Calculated properties

CoNi3Ge2Si2 (Pm) (+0.5% uniaxial strain along [001]) was studied in DFT (PBEsol), where its V/N equals 12.4 Å^3/atom.
rock-salt AgCl (-1.5% axial strain in the [001] direction) was studied in GFN1-xTB (tight binding), where its V/N equals 21.6 Å^3/atom. Experiment gives unstrained AgCl (Fm-3m) a volume of 21.33 Å³/atom (diffraction).
yttrium scandium aluminum nitride (YScAlN₃) (P3m1, #156) was studied in r2SCAN meta-GGA, where its formation energy per atom equals -1.73 eV atom⁻¹.
Within HSE06 hybrid DFT, scandium indium nitride (Sc₂InN₃) (P3̄m1, #164) (applied [0001]–[11̄00] shear of +1.2%) is found to have a computed minimum vertical band gap of 2.207 eV.
rutile SnO₂ was studied in rigid-ion Morse (force field), where its K_0 equals 213 GPa. Experimentally, it has a bulk modulus of 205 GPa.
PbSiF₆ (R3̄, #148) ((101̄0) biaxial strain, ε = -1%) was studied in DFT-LDA, where its conduction-band effective mass equals 0.86 m₀.
Within DFT (PBEsol), V (Im-3m) is found to have a density of states within about 0.2 eV of the Fermi energy of 1.777 states/eV per atom and an average band velocity magnitude at E_F of 3.929 10⁵ m/s.
Within r2SCAN meta-GGA, ordered Si₀.₅Sn₀.₅ (C2/c, #15) (+1% equibiaxial strain in (001), other strain components zero) is found to have a strain energy of 2.504 meV per atom and an average of the two in-plane principal stresses (tension taken as positive) of 1.460 GPa.